DFT results

Measurements on TaB2 (P6/mmm) find a band gap of 0 eV (metallic, no gap). With GGA-PBEsol, we obtain for TaB2 [P63/mmc] a theoretical band-gap energy of 0.0 eV.

With LDA, we obtain for Ge2N2O [Cc] a theoretical band-gap energy of 2.7 eV.

Calculations on NbCa<sub>5</sub>O<sub>6</sub> [C2/m] (-1.2% axial strain in the [100] direction) with HSE yield a strain energy per atom of 1.247 meV per atom and an axial stress under uniaxial loading (tensile positive) of -2.411 GPa.

In experiments on CuS (P63/mmc), the volume is 17.01 Å³/atom (diffraction). With rVV10, we obtain for copper(II) sulfide (CuS) [Pmmn] a cell volume per atom of 18 Å^3/atom.

With r²SCAN, we obtain for GaPOS3 [P1] (+2.4% uniaxial strain along [001]) a strain energy per atom of 1.246 meV per atom and an axial stress under uniaxial loading (tensile positive) of 0.805 GPa.

With rev-vdW-DF2, we obtain for InAgZr [P6<sub>3</sub>/mmc] (remark: doubtful: it includes the strain energy of another functional's geometry) a formation enthalpy of -0.2 eV atom⁻¹.

Calculations on AuCs<sub>3</sub>Br<sub>2</sub> [I4/mmm] (constrained to the Cs<sub>3</sub>AuI<sub>2</sub> lattice) with DD-RSH-CAM yield a theoretical smallest direct gap of 4.805 eV.

With PBEsol+SOC, we obtain for Fe<sub>2</sub>MnGd<sub>2</sub> [Immm] a theoretical band-gap energy of 0.0 eV.

Calculations on Ti<sub>4</sub>PAsBiSb [P2/m] (ε<sub>biax</sub> = -3% in the (001) plane) with LAK yield a DOS within ~0.2 eV of E<sub>F</sub> of 0.622 states/eV per atom.

With GGA-PBEsol, we obtain for LiBiTi2O6 [P4mm] (remark: without LO-TO splitting) an ω<sub>max</sub>(Γ) of 793 cm⁻¹.

Calculations on TiHfSe<sub>3</sub>Te [P3m1] with r2SCAN+D3(BJ) yield an elastic constant C<sub>33</sub> of 40.91 GPa, an elastic constant C<sub>44</sub> of 12.99 GPa and a VRH Poisson's ratio of 0.214.

Calculations on ZnGa2SiAs3P [Cm] with r²SCAN yield a max. Γ phonon freq. (computed cell) of 443.9 cm⁻¹ and a ΔH<sub>mix</sub> relative to ZnGa<sub>2</sub>SiAs<sub>4</sub> (I-42m) and ZnGa<sub>2</sub>SiP<sub>4</sub> (I-42m) of 3.722 meV per atom.

With HSE, we obtain for NbCrN [P4/nmm] (+1% uniaxial strain along [001]) a softest optical mode frequency at q = 0 (negative if unstable) of 145.9 cm⁻¹.

Calculations on InGaNAs [Pmc21] with PET-OMat-S (machine-learned potential) (remark: without LO-TO splitting) yield an ω<sub>max</sub>(Γ) of 532 cm⁻¹.

With GGA-PBEsol, we obtain for PdSrO<sub>3</sub> [P6<sub>3</sub>mc] a hole conductivity effective mass (directional harmonic mean) of 2.344 m_0, a VRH shear modulus G of 18.78 GPa, a polycrystalline Young's modulus (Hill) of 51.71 GPa, an elastic constant C<sub>11</sub> of 114.7 GPa and an elastic constant C<sub>12</sub> of 36.11 GPa.

Calculations on InScY<sub>2</sub>N<sub>4</sub> [P4mm] (ε<sub>biax</sub> = -1% in the (001) plane) with PET-MAD-S 1.6 (machine-learned potential) yield a strain energy per atom of 2.852 meV per atom and a mean in-plane stress (negative in compression) of -3.475 GPa.

Calculations on Cd<sub>3</sub>Au<sub>2</sub> [R-3m] with r²SCAN (remark: without LO-TO splitting) yield an ω<sub>max</sub>(Γ) of 144 cm⁻¹.

As measured, unstrained Ti (P63/mmc) has a band gap of 0 eV (a metal, no gap). Calculations on omega-phase titanium (+1.2% axial strain in the [1-100] direction) with AM05 yield a theoretical band-gap energy of 0.0 eV.

With GGA-PBEsol, we obtain for HgPb<sub>2</sub>S<sub>3</sub> [Cmcm] a bulk modulus B<sub>0</sub> of 57 GPa.

With MACE-MPA-0 (machine-learned potential), we obtain for NaC<sub>2</sub>O<sub>2</sub> [C2/m] (remark: doubtful) a cell volume per atom of 14 Å^3/atom.

With GGA-PBEsol, we obtain for MgCa<sub>2</sub>N<sub>2</sub> [C2/m] (ε<sub>biax</sub> = -1% in the (001) plane) (remark: without LO-TO splitting) an ω<sub>max</sub>(Γ) of 558 cm⁻¹.

With GGA-PBEsol, we obtain for Al<sub>3</sub>Rh<sub>2</sub>Nb [P4/mmm] (ε<sub>biax</sub> = +1% in the (001) plane) a softest optical mode frequency at q = 0 (negative if unstable) of 113.7 cm⁻¹.

Calculations on CdCsP [P-6m2] with LDA (remark: without LO-TO splitting) yield an ω<sub>max</sub>(Γ) of 296 cm⁻¹.

Calculations on Ti6C [Cmmm] with HSE12 yield a DOS within ~0.2 eV of E<sub>F</sub> of 0.384 states/eV per atom.

With r²SCAN, we obtain for Rb<sub>4</sub>SnGe<sub>3</sub>Sb<sub>2</sub>Bi<sub>2</sub> [Cm] a polycrystalline transverse sound velocity of 1.725 km/s and a θ<sub>D</sub>^el of 171.9 K.

In the lab, Ta2O5 (phase not stated) at ambient pressure shows a refractive index of 2.24 (single crystal, at 514.5 nm). Calculations on tantalum pentoxide (Ta<sub>2</sub>O<sub>5</sub>) [Cmmm] (at 3 GPa) with HSE06+BSE yield a binding energy of the first direct exciton of 0.507 eV and a BSE refractive index at 589 nm of 2.364.

Calculations on RuMnTaTi [Cmm2] with r²SCAN yield a unit cell dimension a of 4.328 Å, a b of 4.327 Å, a c of 6.122 Å, a theoretical density of 11.15 g/cm3, an average nearest-neighbour interatomic distance of 2.629 Å and a mean bond length at the Ta site for 14-fold coordination of 2.831 Å.

Calculations on FeIrSrB<sub>2</sub> [I-4m2] with LDA (remark: doubtful: it includes the strain energy of another functional's geometry) yield a formation enthalpy of -0.4 eV atom⁻¹.

Calculations on K<sub>3</sub>SbTe<sub>3</sub> [R3m] with AM05 yield a theoretical band-gap energy of 0.9 eV.

With r2SCAN+D4, we obtain for Na<sub>3</sub>Cs<sub>2</sub>H<sub>5</sub> [C2/m] (remark: doubtful: it includes the strain energy of another functional's geometry) a formation enthalpy of -0.3 eV atom⁻¹.

Calculations on AuPd<sub>2</sub>Pt [P4/mmm] with GGA-PBEsol yield a direction-averaged resistivity scaling figure of merit (ρ<sub>0λ</sub>) of 5.889 10⁻¹⁶ Ω m², a product of resistivity and electron mean free path in the ab plane of 5.800 10⁻¹⁶ Ω m², a ρλ along the c-axis of 6.077 10⁻¹⁶ Ω m², a VRH Poisson's ratio of 0.384, an aggregate compressional wave velocity V<sub>P</sub> of 4.187 km/s and a polycrystalline transverse sound velocity of 1.816 km/s.

With r²SCAN, we obtain for BiYRb<sub>2</sub>Te<sub>4</sub> [P2/m] (remark: doubtful) a hole conductivity effective mass (directional harmonic mean) of 0.625 m_0.